At the r2SCAN level, zinc-blende ZnSe [F-43m] (+4.5% uniaxial strain along [110]) shows a calculated minimum direct band gap of 1.677 eV. Experiment gives unstrained ZnSe (F-43m) a band gap of 2.58 eV (298 K, direct).
At the PBEsol level, AgGa5Te8 [P-42m] (remark: doubtful: the gap is so narrow that the bands may be inverted) shows a hole eff. mass (directional harmonic avg.) of 0.573 m_e.
According to HSE06, hexagonal Mg$_{3}$Pt$_{2}$CuGa$_{3}$ [No. 189] has a calculated electronic band gap of 0.00 eV.
At the sX-LDA level, delafossite ScCuO2 [R-3m] shows a calculated minimum direct band gap of 4.191 eV. As measured, it has an optical gap of 3.88 eV (3-layer polytype, powder, UV-vis absorption spectra).
According to PBEsol, anatase-type ZrO2 [I41/amd] (at 12 GPa) has an atomic volume of 13.4 Å³/atom. In the lab, ZrO2 (P21/c) at ambient pressure shows a volume of 11.72 Å³/atom (diffraction).
According to PBEsol, rhombohedral Ca2AuN [R-3m, rhombohedral] has a lowest q = 0 optical phonon frequency ν$_{opt}$ (minus sign if imaginary) of 76.10 cm⁻¹.
According to HSE06, SnSi3 [P-3m1] (on the lattice of GeSi3) (remark: without LO-TO splitting) has a highest optical phonon frequency at Γ of 551 cm⁻¹.
According to BEEF-vdW, hexagonal TiCu$_{2}$ [No. 191] has a formation energy of -0.08 eV atom⁻¹.
According to HSE06, tetragonal Au$_{2}$In$_{3}$Ag [No. 115] has an atomic volume of 23.0 Å³/atom.
At the LDA level, monoclinic Y$_{3}$ScGe$_{4}$ [No. 8] shows an electronic density of states near the Fermi level (within about 0.4 eV) of 0.535 states/eV per atom.
According to LDA, rhombohedral CoPdNi$_{2}$ [No. 160] has an electronic density of states near the Fermi level (within about 0.2 eV) of 1.347 states/eV per atom, an average Fermi velocity of 2.640 10⁵ m/s, a spin polarization around the Fermi energy of -70.94 % and a largest atomic spin magnetic moment of 1.738 Bohr magnetons.
According to PBEsol, Hf3ZrN4 [P4/mmm] has an elastic constant C$_{33}$ of 608.4 GPa, an elastic constant C$_{44}$ of 122.5 GPa, a Poisson's ratio ν$_{H}$ in the Hill approximation of 0.253, an isotropic aggregate V$_{P}$ of 6.384 km/s, a polycrystalline shear wave velocity of 3.670 km/s and a Debye temperature from elastic wave velocities of 537.5 K.